{"formula": "cubic Cd3ZnS4", "sg": "P-43m", "xc": "r²SCANh", "computed energy band gap [eV]": 2.34}
{"formula": "zinc-blende MgSe", "sg": "F-43m", "case": "+2.4% biaxial strain in the (001) plane", "xc": "DFT (PBEsol)", "computed energy band gap [eV]": 2.37, "experimental value": "unstrained MgSe (zincblende, F-43m): band gap = 4.0 eV"}
{"formula": "rhombohedral Ga4N2PAs", "sg": "R3m", "case": "keeping the Al4N2PAs lattice", "xc": "DFT-LDA", "computed energy band gap [eV]": 0.00}
{"formula": "MgCdS2", "sg": "R3m", "case": "+1.5% biaxial strain in the (0001) plane", "xc": "DD-PBE0", "computed energy band gap [eV]": 3.23}
{"formula": "rhombohedral SnGe5C2", "sg": "R3m", "xc": "r2SCAN meta-GGA", "computed energy band gap [eV]": 0.00}
{"formula": "LuAlO3", "sg": "Imma", "xc": "DD-r²SCANH", "computed energy band gap [eV]": 7.51}
{"formula": "cubic AlNi4Sb", "sg": "F-43m", "xc": "r2SCAN meta-GGA", "computed energy band gap [eV]": 0.00}
{"formula": "hexagonal CaCuGe", "sg": "P-6m2", "xc": "HSE06 hybrid DFT", "computed energy band gap [eV]": 0.00}
{"formula": "tetragonal ZnIn2SnN4", "sg": "I-4", "xc": "HSE06 hybrid DFT", "computed energy band gap [eV]": 0.86}
{"formula": "tetragonal InGa3Sb4", "sg": "I-42m", "xc": "PBE0", "computed energy band gap [eV]": 1.06, "experimental value": "Ga0.75In0.25Sb (alloy, F-43m): band gap = 0.5 eV (polycrystal, 300 K, electrical and optical)"}
{"formula": "chalcopyrite InGaSb2", "xc": "HSE06 hybrid DFT", "computed energy band gap [eV]": 0.48, "experimental value": "Ga0.5In0.5Sb (alloy, F-43m): band gap = 0.34 eV"}
{"formula": "Cu3Au-type MnNi3", "case": "(001) plane strained biaxially by -0.8%", "xc": "optB88-vdW", "computed energy band gap [eV]": 0.00, "experimental value": "unstrained MnNi3 (ordered fcc, Pm-3m): band gap = 0 eV (metallic, no gap)"}
{"formula": "LiNbO3-type lithium tantalate", "case": "(10-10) plane strained biaxially by -0.8%", "xc": "evGW0@r²SCAN", "computed energy band gap [eV]": 5.93, "experimental value": "unstrained LiTaO3 (R3c): band gap = 4.5 eV (UV absorption edge)"}
{"formula": "tetragonal Mg2CuInSe4", "sg": "I-42m", "case": "keeping the Mg2CuGaSe4 lattice", "xc": "GW (G₀W₀@HSE06)", "computed energy band gap [eV]": 2.18}
{"formula": "LuGeNO2", "sg": "Imma", "xc": "DD-r²SCANH", "computed energy band gap [eV]": 3.48}
{"formula": "orthorhombic In4AlPAs4", "sg": "Imm2", "case": "P = 1.5 GPa", "xc": "GW (G₀W₀@PBE)", "computed energy band gap [eV]": 0.94}